Simulation summary

CaSrZrSnO₆ (space group P4/mmm); DFT (PBE); hole mass (harmonic mean over directions): 1.473 m_e
Sr₂ZrRuO₆ (space group P4/mmm); SevenNet-l3i5 (machine-learned potential); lowest optical phonon at the zone centre (negative if imaginary): -133.6 cm⁻¹
PtNi₃SiGe₃ (space group Pm), ε_[001] = -2.4%, uniaxial; DFT (PBEsol); density of states within about 0.2 eV of the Fermi level: 0.285 states/eV per atom; energy relative to the unstrained cell: 3.506 meV/atom; uniaxial stress, positive in tension: -3.323 GPa
LiPd (space group P6̄m2); r2SCAN meta-GGA (remark: without LO-TO splitting); top optical phonon: 402 cm⁻¹
ScAlO₃ (scandium aluminate) (space group I4/mcm), external pressure of 4 GPa; rigid-ion Morse (force field); volume: 9.7 Å³ per atom [lab value: ScAlO3 (Pnma) at ambient pressure: volume = 9.30 Å³/atom (293 K, diffraction)]
InB₃N₄ (space group P4̄3m); GFN1-xTB (tight binding); hole mass (harmonic mean over directions): 1.076 m_e; shear modulus (Hill average): 123.6 GPa; Young's modulus (Hill average): 318.2 GPa; elastic constant C11: 382.3 GPa; elastic constant C12: 182.7 GPa
ZrMoN₂ (space group P6₃/mmc), external pressure of 4 GPa; SCAN; density of states within about 0.2 eV of the Fermi level: 0.586 states/eV per atom
GaTe (gallium telluride), 2D sheet; HSE06 hybrid DFT; calculated smallest direct gap: 2.777 eV
Ga₃AlP₄ (space group Amm2), (001) plane strained biaxially by +1%; PET-OMAD-S (machine-learned potential); energy relative to the unstrained cell: 1.484 meV/atom; mean in-plane stress, positive in tension: 1.164 GPa
Sn₂AuIn (space group Fm3̄m); DFT (PBE) (remark: doubtful); density of states within about 0.2 eV of the Fermi level: 0.412 states/eV per atom; mean Fermi velocity: 7.727 10⁵ m/s
InGa₅P₆ (space group Cm); r2SCAN meta-GGA (remark: doubtful: it includes the strain energy of another functional's geometry); energy of formation: -0.46 eV per atom
Fe₃Co₃Ga₂C (space group P4mm); DFT (PBE); energy of formation: -0.11 eV per atom